Within DFT (r2SCAN), Ga substituting for In (next to 2 P and 2 S) in CuIn3P2S2 (P-4m2) (1 in 12) is found to have a lattice constant a of 4.061 Å, a lattice constant c of 11.20 Å, a mean distance from the doped site to its 4 nearest neighbours of 2.363 Å and a change in volume per atom of -1.554 %.

HfTiMnRu (F-43m, no. 216) was studied in DFT (PBEsol), where its lattice constant a equals 6.164 Å, its density equals 10.84 g/cm³, its mean distance to the nearest neighbour equals 2.669 Å and its mean distance from Hf to its 8 nearest neighbours equals 2.669 Å.

Within DFT (r2SCAN), Ta substituting for Nb in CaNb2Ir2 (I4/mmm) (1 in 10) is found to have a lattice constant a of 4.455 Å, a lattice constant c of 10.38 Å, a mean distance from the doped site to its 4 nearest neighbours of 2.575 Å and a change in volume per atom of -0.012 %.

Within DFT (PBEsol), Mo replacing Mg in β-dimagnesium silicide (1 in 16) is found to have a lattice constant a of 6.275 Å, a mean distance from the doped site to its 4 nearest neighbours of 2.563 Å and a change in volume per atom of -2.387 %.

Ga2Al2AsSb3 (Pm, no. 6) was studied in DFT (r2SCAN), where its lattice constant a equals 8.595 Å, its lattice constant b equals 4.272 Å and its lattice constant c equals 12.00 Å.

Cu replacing Mn in MnAu4Al2 (I4/mmm, no. 139) (1 in 4) was studied in DFT (PBEsol), where its lattice constant a equals 5.875 Å, its lattice constant c equals 6.822 Å, its mean distance from the doped site to its 12 nearest neighbours equals 2.763 Å and its change in volume per atom equals -0.604 %.

Within DFT (PBEsol), Co replacing Pd (site 4 of 4) in Pd9CuBi2 (P4/mmm, no. 123) (1 in 18) is found to have a lattice constant a of 3.992 Å, a lattice constant c of 11.80 Å, a mean distance from the doped site to its 12 nearest neighbours of 2.756 Å and a change in volume per atom of -0.806 %.

Sb replacing Si in MgCu2SiSe3Te (Cm, no. 8) (1 in 4) was studied in DFT (r2SCAN), where its lattice constant a equals 8.220 Å, its lattice constant b equals 8.225 Å, its lattice constant c equals 7.018 Å, its mean distance from the doped site to its 4 nearest neighbours equals 2.719 Å and its change in volume per atom equals 2.777 %.

Within hybrid DFT (HSE06), Cd6SSe2Te3 (P-4m2, no. 115) is found to have a lattice constant a of 4.469 Å and a lattice constant c of 18.87 Å.

SrCuBi (R3m, no. 160) was studied in DFT (r2SCAN), where its lattice constant a equals 4.614 Å and its lattice constant c equals 27.84 Å.

Within DFT (r2SCAN), Zr2B (R3m, no. 160) is found to have a lattice constant a of 3.209 Å and a lattice constant c of 34.51 Å.

Within hybrid DFT (HSE06), Cs3IrF6 (C2/m, no. 12) is found to have a lattice constant a of 11.54 Å, a lattice constant b of 6.612 Å, a lattice constant c of 6.962 Å, a density of 5.308 g/cm³, a mean distance to the nearest neighbour of 2.304 Å and a β of the conventional cell of 123.8 °.

Sc7AlN8 (Pmmm, no. 47) was studied in DFT (r2SCAN), where its lattice constant a equals 3.148 Å, its lattice constant b equals 6.290 Å and its lattice constant c equals 8.908 Å.

Within DFT (PBEsol), MgZn7O8 (I-4m2, no. 119) is found to have a lattice constant a of 6.448 Å and a lattice constant c of 9.114 Å.

Cd substituting for Zn in ScPd2Zn3 (P6/mmm) (1 in 18) was studied in DFT (r2SCAN), where its lattice constant a equals 5.092 Å, its lattice constant c equals 4.320 Å, its mean distance from the doped site to its 8 nearest neighbours equals 2.675 Å and its change in volume per atom equals 1.279 %.

Within DFT (r2SCAN), MoPt (Pmma) is found to have a lattice constant a of 4.481 Å, a lattice constant b of 2.732 Å, a lattice constant c of 4.956 Å, a density of 15.93 g/cm³, a mean distance to the nearest neighbour of 2.732 Å and a mean distance from Mo to its 12 nearest neighbours of 2.779 Å. In experiments on MoPt (Pmma), a = 4.475, b = 2.729, c = 4.914 Å (on the paper's own axes). In experiments on MoPt (phase not stated), the density is 15.7 g/cm³ (approximate).

Te replacing S (site 1 of 2) in Pb5S3Se2 (Fmmm, no. 69) (1 in 9) was studied in DFT (r2SCAN), where its lattice constant a equals 6.092 Å, its lattice constant b equals 6.124 Å, its lattice constant c equals 30.43 Å, its mean distance from the doped site to its 6 nearest neighbours equals 3.141 Å and its change in volume per atom equals 1.982 %.

Within DFT (PBEsol), Gd replacing U in uranium trisilicide (Pm-3m, no. 221) (1 in 8) is found to have a lattice constant a of 3.995 Å, a mean distance from the doped site to its 12 nearest neighbours of 2.837 Å and a change in volume per atom of 0.754 %.

Within DFT (r2SCAN), Sr substituting for Ba in BaIrCu (C2/m) (1 in 12) is found to have a lattice constant a of 11.71 Å, a lattice constant b of 4.442 Å, a lattice constant c of 6.137 Å, a mean distance from the doped site to its 11 nearest neighbours of 3.370 Å and a change in volume per atom of -0.655 %.

Hg substituting for Cd in MgCd3Zn2O6 (R3) (1 in 12) was studied in hybrid DFT (HSE06), where its lattice constant a equals 5.887 Å, its lattice constant c equals 16.87 Å, its mean distance from the doped site to its 4 nearest neighbours equals 2.220 Å and its change in volume per atom equals 0.209 %.

Within r2SCAN+D3(BJ), niobium(IV) selenide (P63/mmc, no. 194) is found to have a lattice constant a of 3.470 Å and a lattice constant c of 24.98 Å. Experiment gives NbSe2 (P63/mmc) a = 3.44, c = 25.24 Å (4H, phase reported at Nb excess x 0.05-0.17).

La2CdHgSi2 (C2, no. 5) was studied in DFT (PBEsol), where its lattice constant a equals 6.156 Å, its lattice constant b equals 15.32 Å, its lattice constant c equals 4.334 Å, its density equals 7.400 g/cm³, its mean distance to the nearest neighbour equals 2.794 Å and its mean distance from Hg to its 3 nearest neighbours equals 2.532 Å.

Within DFT (r2SCAN), Ge substituting for P (site 3 of 3) in Ga8P7As (Fmm2) (1 in 14) is found to have a lattice constant a of 7.709 Å, a lattice constant b of 15.51 Å, a lattice constant c of 11.08 Å, a mean distance from the doped site to its 4 nearest neighbours of 2.421 Å and a change in volume per atom of 0.799 %.

Pb replacing Bi in Cs2LiBiCl6 (Fm-3m, no. 225) (1 in 4) was studied in DFT (r2SCAN), where its lattice constant a equals 10.58 Å, its mean distance from the doped site to its 6 nearest neighbours equals 2.715 Å and its change in volume per atom equals -0.327 %.

Within rVV10, P replacing Se (site 6 of 9) in Ti2Sn3SSe9 (P1, no. 1) (1 in 18) is found to have a lattice constant a of 3.760 Å, a lattice constant b of 6.998 Å, a lattice constant c of 14.76 Å, a mean distance from the doped site to its 3 nearest neighbours of 2.653 Å and a change in volume per atom of -1.276 %.

Within DFT (r2SCAN), N replacing O (site 3 of 6) in BaV3O8 (P21/m, no. 11) (1 in 32) is found to have a lattice constant a of 7.393 Å, a lattice constant b of 5.506 Å, a lattice constant c of 8.292 Å, a mean distance from the doped site to its 2 nearest neighbours of 1.764 Å and a change in volume per atom of -0.087 %.

Pd replacing Pt (6-fold site) in platinum triiodide (C2/c, no. 15) (1 in 8) was studied in DFT (r2SCAN), where its lattice constant a equals 6.981 Å, its lattice constant b equals 12.18 Å, its lattice constant c equals 13.41 Å, its mean distance from the doped site to its 6 nearest neighbours equals 2.741 Å and its change in volume per atom equals -0.639 %.

Within DFT (r2SCAN), Re replacing Cu in TiCu2Al (Fm-3m, no. 225) (25% Re) is found to have a lattice constant a of 6.040 Å, a mean distance from the doped site to its 8 nearest neighbours of 2.623 Å and a change in volume per atom of 3.021 %.

Sr3CaS4 (Cmmm) was studied in hybrid DFT (HSE06), where its lattice constant a equals 8.428 Å, its lattice constant b equals 11.92 Å, its lattice constant c equals 4.214 Å, its density equals 3.383 g/cm³, its mean distance to the nearest neighbour equals 2.955 Å and its mean distance from Sr to its 6 nearest neighbours equals 2.997 Å.

Ta replacing Zr in ZrNbCu2Si4 (P4mm, no. 99) (1 in 4) was studied in DFT (r2SCAN), where its lattice constant a equals 3.610 Å, its lattice constant c equals 8.888 Å, its mean distance from the doped site to its 12 nearest neighbours equals 2.815 Å and its change in volume per atom equals -1.440 %.

Within DFT (r2SCAN), Pt replacing Ga in wurtzite gallium(III) arsenide (4.17% Pt) is found to have a lattice constant a of 3.981 Å, a lattice constant c of 6.619 Å, a mean distance from the doped site to its 4 nearest neighbours of 2.422 Å and a change in volume per atom of -0.155 %.

ytterbium orthotantalate (P2/c, no. 13) was studied in DFT (r2SCAN), where its lattice constant a equals 5.050 Å, its lattice constant b equals 5.407 Å, its lattice constant c equals 5.228 Å, its density equals 9.779 g/cm³, its mean distance to the nearest neighbour equals 1.968 Å and its β of the conventional cell equals 96.00 °.